First-principles data

Compound  Space group  System  expt.  Method  Volume [Å³/atom]
hexagonal tin carbide  P6$_{3}$mc  -  -  SevenNet-0+D3(BJ) (machine-learned potential)  16
monoclinic MoSTe  Cm  +1.5% uniaxial strain along [001]  -  PET-OMat-S+D3(BJ) (machine-learned potential)  21
rock salt germanium selenide  Fm$\bar{3}$m  -  GeSe (Pnma): volume = 22.91 Å³/atom (diffraction)  LDA  22
tetragonal ScSi$_{2}$NbO$_{8}$  I$\bar{4}$m2  -  -  r2SCAN  10
MnZnAl4Te8  C2  +0.5% biaxial strain in the (001) plane  -  MACE-MPA-0 (machine-learned potential)  32
orthorhombic VCoSi  Pnma  -3% biaxial strain in the (001) plane  unstrained VCoSi (Pnma): volume = 12.23 Å³/atom (293 K, diffraction)  PBEsol  11
rhombohedral HgSiO$_{3}$  R32  -  -  PBE  11
Pt3Zn3Sn2  Pmm2  -0.8% uniaxial strain along [100]  -  PET-OMat-S (machine-learned potential)  18
tetragonal Ba$_{4}$Zr$_{2}$SnPbO$_{12}$  I4/mmm  -  -  SevenNet-l3i5 (machine-learned potential)  15
Y2ScGaAlN5  Cm  -  -  PET-OMAD-S (machine-learned potential)  12
Zn5SSe3Te  Imm2  +0.8% biaxial strain in the (001) plane  -  PBE  24
CaSr3  Pm-3m  -  -  r2SCAN  53
tetragonal ordered PbZr$_{0.5}$Ti$_{0.5}$O$_{3}$  P4mm  +2.4% biaxial strain in the (001) plane  -  PBEsol  14
orthorhombic ordered In$_{0.5}$Al$_{0.5}$Bi  Pmmm  -  -  PET-OMAD-S (machine-learned potential)  27
trigonal PdNi$_{3}$Si$_{2}$  P$\bar{3}$m1  at 3 GPa  -  PBEsol  11
rhombohedral IrPt  R$\bar{3}$m  -  -  LAK  15